Computed values

Measurements on Se (P3221) find a smallest direct gap of 1.95 eV (at an unstated temperature).
Task: estimate the DFT (LDA) result for Se (P21).
Answer: theoretical smallest direct gap 0.736 eV

Q: What does DFT-PBEsol give for HfMnF6 (Fm-3m, cubic)?
A: The magnetic moment is 0.6 μB/atom.

Task: estimate the r2SCAN-L result for AlBaSr2 (P4mm, tetragonal) (constrained to the Sr2CaAl lattice).
Answer: theoretical band gap 0.0 eV

Task: estimate the DFT (r2SCAN) result for InFe2Y3 (P4/mmm, tetragonal) (remark: doubtful: it relaxed to a cell whose proportions differ from the given one's by over 8%).
Answer: magnetic moment 0.6 μB/atom

Q: What does hybrid DFT (HSE06) give for VTiSi2 (P2/m, monoclinic)?
A: The density of states within about 0.2 eV of the Fermi level is 0.371 states/eV per atom and the mean Fermi velocity is 5.803 10⁵ m/s.

Experiment gives CdSe0.6Te0.4 (hexagonal, P63mc) a band gap of 1.55 eV (film, optical absorption).
Task: estimate the hybrid DFT (HSE06) result for ordered CdSe0.6Te0.4 (Imm2, orthorhombic) (+0.8% biaxial strain parallel to (010)).
Answer: theoretical smallest direct gap 1.310 eV, energy relative to the unstrained cell 0.924 meV/atom and mean in-plane stress, positive in tension 0.589 GPa

Task: estimate the BLYP result for VNb4 (R-3m).
Answer: density of states within about 0.2 eV of the Fermi level 1.709 states/eV per atom

Q: What does DFT-PBEsol give for ZnAgPd2 (Fm-3m, cubic)?
A: The density of states within about 0.2 eV of the Fermi level is 0.202 states/eV per atom, the mean Fermi velocity is 8.991 10⁵ m/s, the Drude plasma energy (mean over directions) is 5.828 eV and the resistivity times mean free path, ρλ (mean over directions) is 15.98 10⁻¹⁶ Ω m².

Q: What does DFT (r2SCAN) give for Pd3PtW2 (Pmm2, orthorhombic)?
A: The formation energy is -0.1 eV/atom.

Task: estimate the PBEsol on HSE06 bands+SOC result for MoN2 (P-6m2) (at 8 GPa).
Answer: electron mobility at 300 K (mean over directions) 847.5 cm²/(V s), electron mobility at 300 K (in the basal plane) 986.0 cm²/(V s), electron mobility at 300 K (along c) 570.5 cm²/(V s), hole mobility at 300 K (mean over directions) 3224 cm²/(V s), hole mobility at 300 K (in the basal plane) 2100 cm²/(V s) and hole mobility at 300 K (along c) 5470 cm²/(V s)

Q: What does PBEsol+DMFT give for PdAgO2 (Pmmm, orthorhombic)?
A: The largest lasting moment of a d shell in the paramagnet is 0.035 μB, the largest instantaneous moment of a d shell is 0.869 μB and the mass enhancement of the quasiparticles is 1.017.

As measured, unstrained V2O3 (C2/c) has a band gap of 0.6 eV (at an unstated temperature).
Task: estimate the hybrid DFT (HSE06) result for rhombohedral V2O3 (-1% biaxial strain parallel to (10-10)) (remark: doubtful).
Answer: theoretical band gap 1.1 eV

Q: What does DFT (r2SCAN) give for PdNiMg2 (Fm-3m, cubic) (constrained to the Mg2NiCu lattice) (remark: doubtful: the cells may be in different spin or electronic states, so their differences needn't come from the stated change; without LO-TO splitting)?
A: The highest zone-center phonon is 321 cm-1.

Task: estimate the vdW-DF2 result for Ag5Sr (P6/mmm, hexagonal).
Answer: density of states within about 0.2 eV of the Fermi level 0.404 states/eV per atom

As measured, unstrained AlCo2Ti (Fm-3m) has an ordered moment of 0.35 μB (for Co).
Q: What does DFT (LDA) give for L21 AlCo2Ti (+2% strain along [110], no Poisson relaxation)?
A: The density of states within about 0.2 eV of the Fermi level is 0.730 states/eV per atom, the mean Fermi velocity is 2.527 10⁵ m/s, the spin polarisation near the Fermi level is 25.88 % and the largest spin moment on one atom is 0.429 μB.

Task: estimate the MACE-MPA-0+D3(BJ) (machine-learned potential) result for AuK4RbP2 (R-3m, rhombohedral).
Answer: lowest optical phonon at the zone centre (negative if imaginary) 45.25 cm⁻¹